Simulation summary

According to PBEsol, SrPtO3 (strontium platinum oxide) [Imma] ((100) in-plane biaxial strain of +2%) has a strain energy of 9.293 meV per atom and an avg. in-plane stress (+ = tension) of 5.898 GPa.

According to r²SCAN+D3(BJ)-ATM, intermetallic Sr2AgAl [C2] has a calculated Eg of 0.00 eV.

At the PBEsol level, intermetallic YNi2Cu4 [I4/mmm] (remark: without LO-TO splitting) shows a highest optical phonon frequency at Γ of 293 1/cm.

At the HISS level, K3BO3 [P63/m] (fixed Tl3BO3 cell) shows a calculated minimum direct energy gap of 3.039 eV.

At the rVV10 level, Ir4SO3Cl4 [P3m1] shows a formation energy from the elements of -0.38 eV atom⁻¹.

At the HSE06+D3(BJ) level, GeTe [Cmc21] (fixed SiTe cell) (remark: without LO-TO splitting) shows a highest optical phonon frequency at Γ of 320 1/cm. As measured, unstrained GeTe (rhombohedral, R3m) has a highest zone-centre phonon of 140 cm⁻¹ (A1 mode, Raman).

According to optB88-vdW, intermetallic LaAg2Al [Fm-3m] has a density of states within about 0.2 eV of the Fermi energy of 0.474 states/eV per atom and an average electron speed at the Fermi level of 5.317 10⁵ m/s.

According to r²SCAN, intermetallic TiTaPtAl5 [Pmm2] has a V/N of 15.6 Å3/atom.

According to CHGNet 0.3.0 (machine-learned potential), Ga4PSb3 [Cm] (-1.6% biaxial strain in the (001) plane) has a lowest q = 0 optical phonon frequency ν_opt (minus sign if imaginary) of 35.14 1/cm.

At the r²SCAN level, NaScSe2 (sodium scandium selenide) [R3m] shows a V/N of 23.4 Å3/atom.

According to r²SCAN, intermetallic Ca2Au [Cmce] (under uniaxial strain of +1% in the [100] direction) (remark: without LO-TO splitting) has a highest optical phonon frequency at Γ of 176 1/cm.

At the r²SCAN+rVV10 level, Sn6As5P [Cm] (remark: doubtful: the gap is so narrow that the bands may be inverted) shows an average electron effective mass of 0.08 mₑ.

At the GW (G₀W₀@r²SCAN) level, Mo3WSSe7 [P3m1] (under 4.5 GPa) shows a calculated minimum direct energy gap of 1.445 eV.

At the r²SCAN level, intermetallic LaNi3Cu2 [Cmmm] shows an a of 5.008 Å, a b-axis length of 8.594 Å, a lattice constant c of 4.021 Å, a volumetric mass density of 8.482 g/cm³ and an average nearest-neighbor distance ⟨dNN⟩ of 2.516 Å.

At the r²SCAN level, zinc-blende ZnS ((110) in-plane biaxial strain of +1%) shows a calculated minimum direct energy gap of 2.596 eV. In the lab, unstrained ZnS (zincblende, F-43m) shows a band gap of 3.66 eV (300 K).

According to HSE06, CuZn2Al [Pmm2] has a formation energy from the elements of -0.05 eV atom⁻¹.

At the PBEsol level, Mg3Sr3N2Sb2 [Fmmm] (remark: doubtful: the cell and its end members may not have kept one structure) shows a mixing energy relative to Sr3NSb and Mg3NSb in the Pm-3m structure of 59.41 meV per atom.

At the PBEsol level, BeSr3N2O [P4/mmm] shows a V/N of 16.8 Å3/atom.

According to LC-ωPBE, BaSr2CaTe4 (barium strontium calcium telluride) [Cmmm] has a calculated Eg of 6.64 eV.

According to r²SCAN+SOC, PdPt5Cu2 [I4/mmm] has a formation energy from the elements of -0.08 eV atom⁻¹.

According to revPBE0, Cd3MgSe2Te2 [Cmm2] has a calculated minimum direct energy gap of 2.452 eV.

According to r²SCAN, Rh2Zr2AsP [P-4m2] (remark: without LO-TO splitting) has a highest optical phonon frequency at Γ of 279 1/cm.

According to TM, intermetallic PdCd2Au [Fmmm] has a V/N of 17.4 Å3/atom.

At the WC level, C3Si11 [R3m] shows a calculated Eg of 0.00 eV.

At the r²SCAN level, Zn2AgCuRb2Se4 [C2/m] shows a formation energy from the elements of -0.84 eV atom⁻¹.

According to HSE06, Rb6ICl5 [P-62m] has a volumetric mass density of 2.876 g/cm³, an average nearest-neighbor distance ⟨dNN⟩ of 3.321 Å, an a of 8.131 Å, a lattice constant c of 8.239 Å, a mean bond length at the I site for 6-fold coordination of 3.567 Å and a mean bond length at the Cl site for 6-fold coordination of 3.376 Å.

According to GFN1-xTB (tight binding), In2Al3P5 [I-4m2] (at 1 GPa) (remark: without LO-TO splitting) has a highest optical phonon frequency at Γ of 399 1/cm.

According to mBEEF, intermetallic Ti2MoCu6 [P6/mmm] has a V/N of 12.8 Å3/atom.

At the r²SCAN level, intermetallic SrAg5 [P6/mmm] ((11-20) in-plane biaxial strain of -3%) shows a density of states within about 0.2 eV of the Fermi energy of 0.391 states/eV per atom, a strain energy of 12.71 meV per atom and an avg. in-plane stress (+ = tension) of -3.284 GPa.

At the PBEsol level, In2Al5P7 (indium aluminum phosphide) [I-4m2] shows a compression modulus of 81 GPa.

According to HSE06, Ga [Cmcm] has a V/N of 18.6 Å3/atom. Experiment gives Ga (Cmcm) a volume of 18.68 Å³/atom (257 K, diffraction).

According to PBEsol, intermetallic WZnAl2 [I-4m2] ((001) in-plane biaxial strain of +1%) has a lowest q = 0 optical phonon frequency ν_opt (minus sign if imaginary) of 137.0 1/cm.